At the r2SCAN+rVV10 level, NiMn2P3O9F3 (space group Cmc21, #36) shows a theoretical band gap of 2.0 eV.
According to r2SCAN, Ti2PtAu (space group I4/mmm) has a theoretical band gap of 0.0 eV.
According to r2SCAN, CuMnO3 (space group R3c) has a theoretical band gap of 0.0 eV.
At the HSEsol level, BaGa2GeTe6 (space group P1, #1) shows a theoretical band gap of 1.5 eV.
At the r2SCAN+U level, Cs3MnF5 (space group P4/mmm) shows a theoretical band gap of 4.2 eV.
According to HSE06, tetragonal PbTeO3 has a theoretical band gap of 3.8 eV.
At the DD-r2SCANH with spin-orbit coupling level, 2H-WSeS shows a theoretical band gap of 1.6 eV. Experiment gives WSeS (P3m1) an optical gap of 1.89 eV (film, 1 layer, 4 K, reflectance contrast and photoluminescence).
At the r2SCAN level, RbMnBiTe (space group I4/mmm) shows a theoretical band gap of 0.0 eV.
According to r2SCAN+rVV10, defect chalcopyrite HgAl2Te4 has a theoretical band gap of 1.5 eV.
At the HSE06 level, ordered Rb1.5Li0.5O (space group P42/mnm, #136) shows a theoretical band gap of 2.6 eV.
At the PBE level, La2Cu2O5 (space group Pbam, #55) shows a theoretical band gap of 0.2 eV.
According to HSE06, vacancy-ordered double perovskite K2PdCl6 (space group Fm-3m) has a theoretical band gap of 2.2 eV.
At the PBE0 level, KMgH9C2O10 (space group P-1) shows a theoretical band gap of 7.6 eV.
According to PBEsol, Ti2O3 (space group Immm, #71) has a theoretical band gap of 0.0 eV. In experiments on Ti2O3 (phase not stated), the band gap is 0.2 eV (semiconducting phase below 390 K).
At the HSE06 level, Zr2Sn3O10 (space group C2/m, #12) shows a theoretical band gap of 5.0 eV.
At the HSE06 level, LiMg2F5 (space group Cc, #9) shows a theoretical band gap of 9.7 eV.